Simulation summary

formula & symmetry & system & experiment & functional & remark & calculated band-gap energy [eV] \\
\hline
AgBSe2 & - & (110)-cut slab, ~8 Å thick, indexed on the ordered crystal's axes, outermost Se replaced by Te & - & TM & - & 1.37 \\
Sc4SbAs3O12 & R3m & - & - & HSE12s & - & 5.46 \\
Ti2Al & Pnma & (100) surface, 10.2 Å film & - & HSE06 & - & 0.00 \\
Sr2TaO4 & I4/mmm & (100) surface, 4.0 Å film & - & HSE06 & - & 0.00 \\
intermetallic Pt3Ni2Au(110) & P4/mmm, No. 123 & 3.9 Å thick film & - & r2SCAN & - & 0.00 \\
RhSbSe4 & C2/m, No. 12 & 2D sheet, 2 layers thick & - & HISS+SOC & - & 1.37 \\
cesium strontium bromide (CsSrBr3) & R3c, No. 161 & (11-20) surface, 12.5 Å thick film & - & HSEsol & - & 5.24 \\
intermetallic Nb5Mo4Ru(110) & P4/mmm, No. 123 & 9.0 Å thick film & - & HSE06 & - & 0.00 \\
Ta3W2Mo2 & P-1 & (010) surface, 6.0 Å film & - & HSE06 & - & 0.00 \\
zirconium titanium carbide (Zr2TiC2) & C2/m, No. 12 & - & - & r2SCAN & - & 0.00 \\
zirconium copper germanide (ZrCuGe) & Pnma, No. 62 & (001) surface, 3.7 Å thick film & - & HISS & - & 0.00 \\
bismuth tantalum oxide (BiTaO4) & Cm, No. 8 & - & BiTaO4 (phase not stated): band gap = 2.7 eV & HISS & - & 4.81 \\
hafnium nitride (HfN) & P6_3/mmc, No. 194 & (10-10) surface, 8.1 Å thick film & bulk HfN (Fm-3m): band gap = 0 eV (a metal, no gap) & HSE06 & - & 0.00 \\
intermetallic Ta2Cu3Ga & P2/m, No. 10 & - & - & PBEsol & doubtful: it relaxed to a cell whose proportions differ from the given one's by over 8% & 0.00 \\
silver gold mercury sulfide (AgAu3Hg4S4) & P-1, No. 2 & - & - & SOGGA & - & 0.41 \\
titanium tungsten carbide (Ti2W2C3) & C2/m, No. 12 & - & - & HISS & - & 0.00 \\